With r²SCANh, we obtain for TaSn14AlCa16O48 (space group P-1, #2) (nonmagnetic calculation) a V/N of 12.1 Å3/atom.
With DFT (r2SCAN), we obtain for Al3Sr2 (space group Fdd2, #43) a V/N of 27.9 Å3/atom.
Calculations on L21 FeCo2Ge with DFT (r2SCAN) yield a V/N of 11.6 Å3/atom.
With DFT (r2SCAN), we obtain for MoRu3Ba12O28 (space group P1, #1) a V/N of 16.3 Å3/atom.
Calculations on Ta2Cu3Tl3S8 (space group C2, #5) with DFT (r2SCAN) yield a V/N of 25.1 Å3/atom.
With DFT (r2SCAN), we obtain for SmCsO2 (space group P63/mmc, #194) a V/N of 19.5 Å3/atom. In the lab, SmCsO2 (P63/mmc) shows a volume of 19.49 Å³/atom (diffraction).
With DFT (PBEsol), we obtain for Ti8C5 (space group R-3m) a V/N of 12.1 Å3/atom.
With DFT (r2SCAN), we obtain for Au3Y (space group Pmmn, #59) a V/N of 19.8 Å3/atom.
With rev-vdW-DF2, we obtain for PdTe4 (space group Pmna, #53) a V/N of 28.1 Å3/atom.
With DFT (r2SCAN), we obtain for Al3Au2Sr (space group C2/m, #12) a V/N of 20.3 Å3/atom.
Calculations on NdBN (space group Cmcm, #63) with DFT (r2SCAN) yield a V/N of 13.4 Å3/atom.
Calculations on CdBiSe2Br (space group Pnma, #62) with r²SCAN+rVV10 yield a V/N of 27.1 Å3/atom. In experiments on CdBiSe2Br (Pnma), the volume is 27.14 Å³/atom (293 K, diffraction).
Calculations on CaMg15W8O40 (space group Cm) with r²SCANh yield a V/N of 12.1 Å3/atom.
Calculations on FeMn3Ge2 (space group Ibam, #72) with r²SCAN+rVV10 yield a V/N of 14.3 Å3/atom.
Calculations on cobalt blue (CoAl2O4) with r²SCAN+rVV10 yield a V/N of 9.4 Å3/atom.
Calculations on HfBiSrKO6 (space group F-43m, #216) with DFT (r2SCAN) yield a V/N of 14.1 Å3/atom.